DFT-PBEsol predicts that B2 NiMn (space group Pm-3m) (+4.5% uniaxial strain along [111]) has a cell volume per atom of 12 Å^3/atom. In the lab, unstrained NiMn (Pm-3m) shows a volume of 13.23 Å³/atom (diffraction).

PET-MAD-S 1.6+D3(BJ) (machine-learned potential) predicts that GaAl2P2Sb (space group I-4m2) (-1.2% uniaxial strain along [001]) has a cell volume per atom of 23 Å^3/atom.

DFT (r2SCAN) predicts that CaY₂P (space group R3̄m, No. 166) has a cell volume per atom of 32 Å^3/atom.

r2SCAN+SOC gives TaGeP (space group P4/nmm, No. 129) a density of electronic states g(E) within roughly 0.2 eV on either side of the Fermi level of 0.212 states/eV per atom.

HISS gives TiMnTe₄ (space group P3̄m1, No. 164) (pressure: 1.5 GPa) a highest spin magnetic moment among all atomic sites of 4.078 μ_B.

SevenNet-l3i5 (machine-learned potential) predicts that MoO₂ (space group Fm3̄m, No. 225) has a cell volume per atom of 11 Å^3/atom. As measured, MoO2 (P21/c) has a volume of 10.96 Å³/atom (diffraction).

LDA+U gives MnPtBr₆ (space group R3̄, No. 148) a hole effective mass (harmonic mean over directions) of 2.079 mₑ and a highest spin magnetic moment among all atomic sites of 4.565 μ_B.

rigid-ion Morse (force field) gives CaAl₂O₄ (space group P2₁/m, No. 11) (+1.6% biaxial strain in (001), no Poisson relaxation) a lowest Γ-point phonon frequency excluding acoustic modes (imaginary reported as negative) of 153.4 1/cm.

PBE0 gives Ba₂CrSbO₆ (space group Fm3̄m, No. 225) (biaxially strained by +1.5% in the (111) plane) a highest spin magnetic moment among all atomic sites of 2.639 μ_B, a strain energy of 6.422 meV per atom and an average in-plane stress (tensile positive) of 5.163 GPa.

DFT (r2SCAN) predicts that ScAgGa₂ (space group P4/mmm, No. 123) has a lowest Γ-point phonon frequency excluding acoustic modes (imaginary reported as negative) of 102.2 1/cm.

r2SCAN+SOC gives Mg₃Hf₂ (space group R3̄m, No. 166) a calculated band-gap energy of 0.0 eV.

HSE12 predicts that rhombohedral Sb (space group R-3m) (+1% biaxial strain in the (11-20) plane, other dimensions held) has a calculated band-gap energy of 0.0 eV. Experimentally, unstrained Sb (amorphous) has a band gap of 0.1 eV.

DFT (r2SCAN) predicts that SrCaNb2B8 (space group Immm) has a formation energy per atom of -0.5 eV per atom.

hybrid DFT (HSE06) predicts that Y₄PdZn (space group P4/mmm, No. 123) (remark: without LO-TO splitting) has a highest-frequency Γ mode without LO–TO splitting of 162 1/cm.

SevenNet-l3i5 (machine-learned potential) predicts that Ni₂CuAl₄ (space group I4/mmm, No. 139) has a formation energy per atom of -0.4 eV per atom.

TASK gives ordered Ge₀.₅Si₀.₅O₂ (space group I4₁md, No. 109) (ε = +2% along [110], all other strain components zero) a calculated band-gap energy of 4.8 eV.

DFT (r2SCAN) gives MnFeB2 (space group Amm2) (+1.5% biaxial strain in the (001) plane) (remark: without LO-TO splitting) a highest-frequency Γ mode without LO–TO splitting of 760 1/cm.

mTASK predicts that Ba₄CoCuO₆ (space group C2/m, No. 12) has a magnetic moment per atom of 0.3 μ_B/atom.

rVV10 gives Nb2S3Se (space group Pm) a formation energy per atom of -1.1 eV per atom.

hybrid DFT (HSE06) gives WSi₃C₄ (space group Amm2, No. 38) a bulk modulus B of 228 GPa.

BEEF-vdW predicts that Y₄AsTe₃ (space group Cmmm, No. 65) has a cell volume per atom of 29 Å^3/atom.

DFT-PBEsol predicts that YSc₂In₃S₆ (space group C2/m, No. 12) (remark: doubtful) has an average ε∞ of 10.70 and a static refractive index n(0) averaged over directions of 3.271.

AM05 predicts that L12 CrNi3 (space group Pm-3m) has a magnetic moment per atom of 0.5 μ_B/atom.

AM05 predicts that Ti2TaCN2 (space group Imm2) has a density of electronic states g(E) within roughly 0.2 eV on either side of the Fermi level of 0.372 states/eV per atom.

DFT (r2SCAN) predicts that Ti₂Si₂O₇ (space group C2/m, No. 12) (remark: doubtful: it relaxed to a cell whose proportions differ from the given one's by over 8%) has a formation energy per atom of -3.0 eV per atom.

DFT-PBEsol predicts that NbIrCu₄ (space group F4̄3m, No. 216) has a calculated band-gap energy of 0.0 eV.

DFT-PBEsol gives Zn₂PtO₄ (space group Cmmm, No. 65) a bulk modulus B of 125 GPa.

DFT-PBEsol gives Nb₃RuCN₃ (space group Pm, No. 6) a density of electronic states g(E) within roughly 0.2 eV on either side of the Fermi level of 0.416 states/eV per atom.

r2SCAN+SOC predicts that Cd2Hg4STe5 (space group P3m1) (+0.5% uniaxial strain along [1-100]) has a cell volume per atom of 34 Å^3/atom.

DFT-PBEsol gives SrCu₂GaSn (space group Imm2, No. 44) (lattice parameters set to SrAg₂GaSn values) (remark: without LO-TO splitting) a highest-frequency Γ mode without LO–TO splitting of 157 1/cm.

hybrid DFT (HSE06) predicts that BeZn₂Te₃ (space group P3m1, No. 156) (pressure: 2 GPa) has a calculated band-gap energy of 2.7 eV.

DFT (r2SCAN) gives Mo₆AlGe (space group Pm3̄, No. 200) a formation energy per atom of -0.2 eV per atom.